Simulation summary

compound  symmetry  case  observed  theory  calculated band gap [eV]
Ta3In  P4/mmm  -  -  SCAN  0.0
K2ThCu2S4  C2/m, No. 12  at p = 4.5 GPa  K2ThCu2S4 (C2/m) at ambient pressure: band gap 2.17 eV (optical measurement)  HSE06 hybrid DFT  1.9
RbNa2H2F  I4/mmm, No. 139  -  -  optB88-vdW  3.8
Sr4SbTe2Cl  I4/mmm, No. 139  biaxially strained by -2.4% in the (100) plane  -  HSE06 hybrid DFT  1.6
IrAl2  Immm  -  -  DFT-LDA  0.0
V2RhGa  P4/mmm, No. 123  -  -  r2SCAN meta-GGA  0.0
In2Al3P3As2  R3m, No. 160  at the lattice parameters of In2Ga3P3As2  -  HSE06 hybrid DFT  1.5
MgZn3O4  P-4m2, No. 115  -  Mg0.25Zn0.75O (alloy, wurtzite, P63mc): band gap 3.8 eV (film, 300 K, optical absorption)  WC  1.2
ThTeF2  Pmmn, No. 59  [001] axis strained uniaxially by -1.6%  -  HSE06 hybrid DFT  2.1
Hf2CrIn  P4/mmm, No. 123  -  -  OFR2  0.0
HgTlAs3O6  R3, No. 146  -  -  HSE03  2.6
PtNO2F6  Cmmm  -  -  TM  0.0